{"formula": "Ni6In2BiSb", "sg": "Pmm2", "xc": "GGA-PBEsol", "average volume per atom [Å^3/atom]": 15.6}
{"formula": "In2AlPSb2", "sg": "I-4m2", "xc": "optB88-vdW", "average volume per atom [Å^3/atom]": 31.1}
{"formula": "CuPt-ordered In0.5Ga0.5Sb", "sg": "R3m", "xc": "GGA-PBE", "average volume per atom [Å^3/atom]": 33.3}
{"formula": "PbZnSSe", "sg": "R3m", "xc": "PET-MAD-S 1.6 (machine-learned potential)", "average volume per atom [Å^3/atom]": 28.3}
{"formula": "Ba2InBi", "sg": "Amm2", "xc": "PET-OMAD-S (machine-learned potential)", "average volume per atom [Å^3/atom]": 39.6}
{"formula": "antiperovskite Rb3AuO", "experiment": "volume = 33.29 Å³/atom (diffraction)", "xc": "SevenNet-0 (machine-learned potential)", "average volume per atom [Å^3/atom]": 35.2}
{"formula": "Hg", "sg": "P63/mmc", "experiment": "Hg (P21/c): volume = 45.13 Å³/atom (diffraction)", "xc": "LDA", "average volume per atom [Å^3/atom]": 22.5}
{"formula": "cubic Laves phase CaPt2", "case": "at 1.5 GPa", "xc": "GGA-PBE", "average volume per atom [Å^3/atom]": 18.9}
{"formula": "CoNi3Si4", "sg": "Pmc21", "case": "+2.4% biaxial strain in the (001) plane", "xc": "GGA-PBE", "average volume per atom [Å^3/atom]": 12.4}
{"formula": "AgInW2O8", "sg": "P2/c", "case": "-0.8% biaxial strain in the (001) plane", "experiment": "unstrained AgInW2O8 (P2/c): volume = 12.95 Å³/atom (diffraction)", "xc": "MACE-MPA-0 (machine-learned potential)", "average volume per atom [Å^3/atom]": 13.2}
{"formula": "AuCuSn2", "sg": "Pnnm", "case": "+3% biaxial strain in the (100) plane", "xc": "PET-OMat-S (machine-learned potential)", "average volume per atom [Å^3/atom]": 22.6}
{"formula": "CdIn2SnO6", "sg": "P-6m2", "xc": "r²SCAN", "average volume per atom [Å^3/atom]": 13.9}
{"formula": "RbNa5S6", "sg": "Amm2", "xc": "PET-MAD-S 1.6 (machine-learned potential)", "average volume per atom [Å^3/atom]": 24.5}
{"formula": "ThV2H2", "sg": "P6/mmm", "xc": "GGA-PBEsol", "average volume per atom [Å^3/atom]": 12.3}
{"formula": "GaAlO3", "sg": "Cm", "case": "+1% uniaxial strain along [001]", "xc": "GGA-PBEsol", "average volume per atom [Å^3/atom]": 10.0}
{"formula": "IrPd3", "sg": "P-6m2", "xc": "PET-OMat-S (machine-learned potential)", "average volume per atom [Å^3/atom]": 15.0}
{"formula": "TaNbC2", "sg": "P4/mmm", "xc": "LDA", "average volume per atom [Å^3/atom]": 10.9}
{"formula": "PdAg", "sg": "P-6m2", "xc": "revPBE", "average volume per atom [Å^3/atom]": 17.0}
{"formula": "Pb5STe4", "sg": "I4/mmm", "case": "+0.75% biaxial strain in the (001) plane", "xc": "GFN1-xTB (tight binding)", "average volume per atom [Å^3/atom]": 29.1}
{"formula": "Ba-I", "experiment": "volume = 62.50 Å³/atom (5 K, diffraction)", "xc": "SevenNet-0 (machine-learned potential)", "average volume per atom [Å^3/atom]": 59.5}
{"formula": "ordered In0.25Ga0.75N", "sg": "Cm", "xc": "PET-OMAD-S+D3(BJ) (machine-learned potential)", "average volume per atom [Å^3/atom]": 12.2}
{"formula": "PdNi2", "sg": "P-3m1", "case": "-1% uniaxial strain along [0001]", "xc": "MEAM (force field)", "average volume per atom [Å^3/atom]": 12.4}
{"formula": "Ruddlesden-Popper Sr2TiO4", "case": "-0.75% biaxial strain in the (100) plane", "experiment": "unstrained Sr2TiO4 (I4/mmm): volume = 13.58 Å³/atom (diffraction)", "xc": "PET-MAD-S 1.6+D3(BJ) (machine-learned potential)", "average volume per atom [Å^3/atom]": 13.3}
{"formula": "Zr2Nb2WRe", "sg": "C2/m", "xc": "GGA-PBEsol", "average volume per atom [Å^3/atom]": 18.6}